Computed values

| Crystal | Symmetry | System | Method | Remark | Result | experimental value |
|---|---|---|---|---|---|---|
| CsHfBr₃ | P6₃/mmc | - | DFT (PBE) | doubtful: it includes the strain energy of another functional's geometry | enthalpy of formation -1.34 eV atom⁻¹ | - |
| ordered Mo₀.₅W₀.₅O₃ | Amm2 | (001) in-plane biaxial strain of -1.6% | DFT (PBE) | - | strain-induced change in total energy 6.161 meV/atom; average in-plane normal stress (+ tensile, − compressive) -4.245 GPa | - |
| 4H-SiC | P63mc | started as P63mc | DFT (PBEsol) | - | calculated energy gap 2.12 eV | band gap 3.23 eV (4H, indirect) |
| stage-1 LiC₆ | - | (0001) in-plane biaxial strain of -3% | GFN1-xTB (tight binding) | without LO-TO splitting | highest-frequency Γ mode without LO–TO splitting 1621 cm-1 | unstrained LiC6 (P6/mmm): highest zone-centre phonon 1595 cm⁻¹ (Raman) |
| LaPt₅ | P6/mmm | - | DFT (PBEsol) | - | atomic volume 18.2 Å3/atom | volume 18.42 Å³/atom (diffraction) |
| SiO2 | P6222 | +1% biaxial strain in the (0001) plane, other dimensions held | mBJ | doubtful: the pseudopotential, basis or grid may have caused an error | calculated Eg (direct) 8.431 eV | unstrained SiO2 (P42/mnm): optical gap 8.75 eV (single crystal, 290 K, optical absorption threshold) |
| WTaS₃Se | - | freestanding sheet | r2SCAN meta-GGA | - | mean density of states in a window of roughly ±0.2 eV centred on EF 0.414 states/eV per atom; average in-plane Young's modulus Y2D 123.9 N/m | - |
| Mn₃Ni₅ | Im3̄m | - | DFT (PBE) | - | enthalpy of formation -0.04 eV atom⁻¹ | - |
| ordered AlIn₀.₅Ga₀.₅S₃ | R3 | - | MACE-MPA-0 (machine-learned potential) | - | atomic volume 19.0 Å3/atom | - |
| ordered In₀.₅Ga₀.₂₅Al₀.₂₅As | Pmm2 | - | PBE+D4 | doubtful: the gap is so narrow that the bands may be inverted | electron effective mass 0.03 m₀ | - |
| ordered Cd₀.₈₇₅Zn₀.₁₂₅Se | P3m1 | - | PW91 | - | hole effective mass mh* harmonically averaged over directions 0.217 m₀ | - |
| calcite-type FeBO3 | R-3c | -0.8% uniaxial strain along [0001] | r2SCAN meta-GGA | not the ground state | net magnetization 1.00 μB/atom | - |